Y<sub>3</sub>AmGe<sub>3</sub> (#161) | r2SCAN | mean energy of a set of vacancies: 1.99 eV
Ni<sub>5</sub>CuGe<sub>3</sub> (#193), (0001) surface, spin polarisation off | r2SCAN (remark: perhaps lowered by a distortion) | surface energy: 1.30 J/m²
orthorhombic LaScO3 (Pnma) | HSE06 | calculated least direct gap: 5.87 eV | calculated band gap with spin-orbit coupling: 5.85 eV | density: 5.81 g/cm³ | energy above competing phases: -43 meV/atom [measured: band gap 6.0 eV (onset of optical conductivity), density 5.786 g/cm³ (perovskite, from unit-cell volume)]
Sr<sub>4</sub>Sb<sub>2</sub>S (#122) | r2SCAN+rVV10 | energy of formation: -1.56 eV per atom
Zn9In(CN2)10 (P1), (111) surface | r2SCAN | surface energy: 0.40 J/m²
Al<sub>3</sub>VO<sub>6</sub> (#2) | r2SCAN+U | density: 4.24 g/cm³
La<sub>3</sub>PdGa (#65) | r2SCAN | shear modulus: 10 GPa | Young's modulus: 29 GPa
HfZrO<sub>4</sub> (#50) | r2SCAN | volume: 11.2 Å³ per atom
ReAg<sub>6</sub>Al<sub>2</sub> (#139), (109) surface | PBEsol | work function: 4.52 eV
MgScGaO<sub>4</sub> (#10), (001) surface | r2SCAN | surface energy: 0.51 J/m²
ScZr<sub>2</sub>TaSnC<sub>3</sub> (#186), (10-11) surface | r2SCAN | surface energy: 1.93 J/m²
Pd<sub>2</sub>IrSbTe<sub>2</sub> (#62), (001) surface | PBEsol | surface energy: 0.59 J/m²
Mn<sub>3</sub>Fe<sub>3</sub>As<sub>2</sub>S (#189) | r2SCAN | density: 6.80 g/cm³ | cohesive energy: 3.82 eV/atom | states at Fermi level: 0.432 per eV per atom
LaSb<sub>2</sub>Se (#129) | r2SCAN+rVV10 | bulk modulus: 65 GPa
Y<sub>4</sub>N<sub>2</sub>Te<sub>3</sub> (#12) | r2SCAN | energy of formation: -1.78 eV per atom
Na2ZnNiO4 (P2/c) | HSE06 | calculated least direct gap: 2.65 eV
Ba4Zn3GeF16 (P1) | r2SCAN | volume: 15.5 Å³ per atom
HfV<sub>5</sub>O<sub>14</sub> (#29) | r2SCAN+U | bulk modulus: 60 GPa
CuPt-type Ga<sub>2</sub>SbAs, (10-11) surface | r2SCAN+rVV10 | surface energy: 0.79 J/m²
ScHf2TaC4 (P4/mmm) | r2SCAN | volume: 12.1 Å³ per atom
AgCuMgSiTe<sub>4</sub> (#7) | r2SCAN+rVV10, without spin-orbit coupling, at 300 K | density-of-states mass of the electrons: 0.82 mₑ | density-of-states mass of the holes: 0.90 mₑ
TiAl12 (P63/m) | r2SCAN | volume: 16.0 Å³ per atom
MgPtZn<sub>2</sub> (#139) | PBEsol | bulk modulus: 125 GPa
V<sub>3</sub>O (#12), (201) surface | PBEsol | work function: 3.99 eV